Task: estimate the GW (G₀W₀@PBE) result for ordered Hf0.5Zr0.5O2 (P-4m2, No. 115) (+2.4% biaxial strain in the (001) plane, other dimensions held).
Answer: calculated smallest direct gap 5.498 eV

Q: What does DFT (PBEsol) give for Cd2MgO4Zn (Cm, No. 8) (-0.75% uniaxial strain along [100])?
A: The lattice constant a is 12.55 Å, the lattice constant b is 3.398 Å, the lattice constant c is 5.834 Å, the density is 5.672 g/cm³, the mean distance to the nearest neighbour is 2.017 Å and the shortest distance from Mg to its first shell of neighbours is 1.947 Å.

Task: estimate the DFT (PBEsol) result for CoNiPt6Si8 (Cm, No. 8) (+3% biaxial strain in the (001) plane).
Answer: volume 14.6 Å³ per atom

Q: What does DFT-LDA give for ordered AlP0.5As0.5 (P3m1, No. 156) (+1.2% shear strain between [1-100] and [0001]) (remark: doubtful)?
A: The mean electron mass is 0.32 electron masses.

Task: estimate the DFT (PBE) result for Mg4SSeTe2 (Pm, No. 6) (remark: doubtful).
Answer: hole mass (harmonic mean over directions) 0.441 m_e

Q: What does r2SCAN meta-GGA give for melilite-type Ba2Ge2O7Zn?
A: The lattice constant a is 8.372 Å, the lattice constant c is 5.573 Å, the density is 5.079 g/cm³ and the mean distance to the nearest neighbour is 1.924 Å.

Q: What does r2SCAN meta-GGA give for IrMoO5 (Amm2, No. 38)?
A: The longest distance from O to its first shell of neighbours is 2.059 Å.

Q: What does DFT (PBE) give for B8 AlAs?
A: The volume is 18.6 Å³ per atom.
When AlAs (F-43m) is measured, the volume is 22.67 Å³/atom (diffraction).

Q: What does revPBE give for CaF2O2Zr (R3m, No. 160)?
A: The volume is 13.1 Å³ per atom.

Task: estimate the DFT (PBE) result for C4Ge2Pb3Si3 (P3m1, No. 156) (at 20 GPa).
Answer: volume 15.1 Å³ per atom

Q: What does HSE06@PBE give for CdMg3Te4 (Amm2)?
A: The calculated smallest direct gap is 2.558 eV.
Experiment gives CdMg3Te4 (alloy, F-43m) a band gap of 2.8 eV (film).

Q: What does DFT (PBEsol) give for AlCoTa2 (Pmmm, No. 47)?
A: The density of states within about 0.2 eV of the Fermi level is 0.859 states/eV per atom.